Compound & Space group & System & observed & Functional & Average volume per atom [Å³/atom] \\
\hline
Al$_{2}$TlAsO$_{6}$ & C2/m & - & - & r2SCAN+rVV10 & 13.7 \\
K$_{2}$CrReO$_{6}$ (potassium chromium rhenium oxide) & R3 & - & - & r2SCAN+U & 14.3 \\
SiIF3 & P21/m & - & - & r2SCAN+D4 & 21.8 \\
Fe$_{2}$ON & Cm & - & - & r2SCAN+rVV10 & 11.2 \\
LiSiB & F-43m & without spin polarization & - & DFT (r2SCAN) & 11.1 \\
RbTlPb2F6 & Pmc21 & - & - & r2SCAN+rVV10 & 19.1 \\
RbAgHgTe$_{2}$ (rubidium silver mercury telluride) & I-4m2 & - & - & DFT (r2SCAN) & 32.8 \\
Rb$_{2}$YbZnF$_{6}$ (rubidium ytterbium zinc fluoride) & Fm-3m & - & - & DFT (r2SCAN) & 16.1 \\
MnVO$_{3}$ (manganese vanadium oxide) & Pna2$_{1}$ & - & - & DFT (r2SCAN) & 10.8 \\
CaGa$_{2}$Ge$_{2}$ (calcium gallium germanide) & I4/mmm & - & - & DFT (r2SCAN) & 21.2 \\
AgIrO$_{3}$ (silver iridium oxide) & Fd-3m & - & - & DFT (r2SCAN) & 12.7 \\
Ba-Pb compound BaPb$_{3}$ & Pm-3m & without spin polarization & - & r2SCAN+rVV10 & 32.5 \\
SrCdGe (strontium cadmium germanide) & Pnma & - & - & DFT (r2SCAN) & 25.6 \\
TlAlF4 & P4/mmm & - & volume = 14.23 Å³/atom (diffraction) & DFT (r2SCAN) & 14.0 \\
Fe$_{3}$As (iron arsenide) & I-4 & - & - & DFT (r2SCAN) & 13.1 \\
Ac-Al-Sn compound Ac$_{2}$AlSn & Fm-3m & - & - & DFT (r2SCAN) & 33.2 \\